Compound	Symmetry	Case	Theory	Result	experimental value
A15 AuZr3	-	under biaxial strain of +3% in the (111) plane	EAM (force field)	volume 23.1 Å³ per atom	unstrained AuZr3 (Pm-3n): volume = 20.64 Å³/atom (diffraction)
GaIn5P4Sb2	Pmm2	under biaxial strain of -0.8% in the (010) plane	PBEsol	volume 27.0 Å³ per atom	-
Mg4HgSeTe4	Cm	under 4.5 GPa pressure	B1WC	computed lowest direct bandgap 2.406 eV	-
InSiTe3	P-31m	+1.5% shear, axes [11-20] and [1-100]	r2SCAN+D3(BJ)	onset energy of strong light absorption (abs. coeff. 10/μm) 1.591 eV; reflectance at 589 nm 37.46 %; n at 589 nm 3.936; 589 nm extinction coefficient 0.900; n at 193 nm 1.359; 193 nm extinction coefficient 2.605	-